Computed values

At the revPBE level, TaC (P3m1) shows a DOS within ~0.2 eV of EF of 0.450 states/eV per atom.
According to LDA, ordered Ta0.5Nb0.5C (P-6m2) (-0.8% (0001) biaxial strain) has an a-axis lattice constant of 2.984 Å, a lattice constant c of 5.700 Å, a mass per unit volume of 11.25 g/cm^3, a mean nearest-neighbor separation of 2.233 Å, a min. Nb–1NN distance of 2.241 Å and a distance from Nb to its farthest first-shell neighbor of 2.241 Å.
According to PBEsol, C15 ScCo2 has a volume of 13 Å³ per atom. Measurements on it find a volume of 13.63 Å³/atom (diffraction).
At the MACE-MPA-0 (machine-learned potential) level, Cs2ClBr (P4/mmm) shows an elastic tensor component C44 of 3.61 GPa, a Hill-averaged Poisson ratio of 0.306, a longitudinal sound velocity vl (polycrystalline) of 2.375 km/s, a polycrystalline transverse sound velocity of 1.256 km/s and a Debye temperature ΘD from the average sound velocity of 122.6 K.
At the PBE level, a sheet of PdTaNbSe6 (+2.4% biaxial strain in its plane) shows a vacuum work function of 5.3 eV.
According to MACE-MPA-0 (machine-learned potential), HfZr2TaO8 (C222) has a lowest ω_opt(Γ) (< 0 if imaginary) of 65.37 cm^-1.
According to LDA, SnGeC6 (P-42m) has an enthalpy of formation of 1.2 eV per atom.
According to optB88-vdW, LiYF2I2 (R3m) has a calculated minimum direct band gap of 1.358 eV.
According to r2SCAN, TiNbGe2 (Cmmm) (at 5 GPa) has a volume of 16 Å³ per atom.
At the r²SCAN+rVV10 level, Al4C2Sn (R3m) shows a DOS within ~0.2 eV of EF of 0.211 states/eV per atom.
According to PBE, FePtPdNi (Pmmm) ([001] axis strained uniaxially by -1%) has a volume of 14 Å³ per atom.
According to optB86b-vdW, TiZn2 Laves phase (-1.5% (0001) biaxial strain) has a DOS within ~0.4 eV of EF of 1.097 states/eV per atom.
At the PBE level, ReMoS3Se (P3m1) shows a magnetization M of 0.0 μB/atom.
According to PET-MAD-S 1.6 (machine-learned potential), TaW7 (C2/m) (-2.25% (001) biaxial strain) has an E_strain of 20.62 meV per atom and a ⟨σ∥⟩ (tension positive) of -9.329 GPa.
According to r2SCAN, β-NiZn (Pm-3m) (-3.6% uniaxial strain along [001], other dimensions held) has a DOS within ~0.2 eV of EF of 0.494 states/eV per atom, a mean Fermi speed of 5.323 10⁵ m/s and a σ (uniaxial, tension positive) of -6.666 GPa.
At the PBEsol level, MnHg2Pb2 (Fmmm) shows a volume of 25 Å³ per atom.